Simulation summary

formula	symmetry	case	method	result	experiment
Co1 Ge1 O3	P-31c, no. 163	-	r2SCAN+U	density 5.96 g/cm³; energy above competing phases 39 meV/atom	-
Br4 Hf3 S2 Te2	C2/m, no. 12	-	r2SCAN+rVV10	volume 29.1 Å³/atom	-
B2 Ru3 U1	P6/mmm, no. 191	-	GGA-PBE	volume 13.0 Å³/atom	volume 12.81 Å³/atom (diffraction)
plumboselite (Pb3O2(SeO3))	-	-	GGA-PBE	density 7.20 g/cm³; energy above competing phases -16 meV/atom; cohesive energy 4.08 eV/atom	density 7.952 g/cm³ (plumboselite, orthorhombic, calculated from X-ray cell)
O3 Pb1 Ti1	Pm-3m, no. 221	-	DFT-LDA	energy of formation -2.61 eV/atom	O3 Pb1 Ti1 (tetragonal, P4mm): formation enthalpy -1145.2 kJ/mol (298 K)
As1 Ru1 Te1	P21/c, no. 14	start: r²SCAN	G₀W₀@r2SCAN	least direct gap by G0W0 from r2SCAN 1.61 eV; excess of the least direct gap over the band gap by G0W0 from r2SCAN 0.24 eV	-
As4 F2 Hf2 O13	C2, no. 5	-	r2SCAN+rVV10	volume 15.7 Å³/atom	-
Si2 Tc2 U1	I4/mmm, no. 139	-	r2SCAN meta-GGA	largest atomic moment 2.30 μB; magnetisation 0.30 T; size of the spin polarisation at Fermi level 11 %; lead of parallel spins over the best other order 62 meV per magnetic atom	-
Lu2 Pt2 Y1	P4/mbm, no. 127	-	r2SCAN meta-GGA	volume 22.6 Å³/atom	-
Mn3O4(OH)2	C2/m	-	r2SCAN+U+rVV10	density 4.50 g/cm³; energy above competing phases 12 meV/atom	-
Ca1 Cl6 Hg2	Pnnm, no. 58	-	r2SCAN+rVV10	volume 26.1 Å³/atom	-
hexagonal CoNiP	P-62m	-	r2SCAN meta-GGA	density 7.81 g/cm³; energy above competing phases -20 meV/atom; cohesive energy 4.76 eV/atom; states at Fermi level 0.28 per eV per atom	-
K1 Se6 U2	Immm, no. 71	-	GGA-PBE	energy of formation -1.08 eV/atom	-
B6 Lu1 Ti2	P6/mmm, no. 191	-	r2SCAN meta-GGA	volume 9.3 Å³/atom	-
Mn1 O3 Ra1	P63/mmc, no. 194	-	r2SCAN+U	density 7.54 g/cm³; energy above competing phases -44 meV/atom	-
F6 Si1 Tl2	Fm-3m, no. 225	-	r2SCAN meta-GGA	electronic permittivity 2.61	-